DFT results

rock-salt CdSe, at 1 GPa
functional: hybrid DFT (HSE06)
remark: doubtful
theoretical band gap Eg: 0.38 eV
expt.: CdSe (hexagonal (α)) at ambient pressure: band gap = 1.7 eV (direct)

tetragonal Al2GaCo3 in P4/mmm, tetragonal
functional: DFT-PBEsol
theoretical band gap Eg: 0.00 eV

tetragonal SnHgCuNaS4 in I-4, tetragonal
functional: PBE0
volume per atom: 24.0 Å3/atom

orthorhombic Al3GaN4 in Amm2, orthorhombic, +1% uniaxial strain along [100]
functional: DFT-PBEsol
theoretical band gap Eg: 3.19 eV
expt.: Al3GaN4 (alloy, P63mc): band gap = 5.2 eV (film, doped, 295 K, photoluminescence)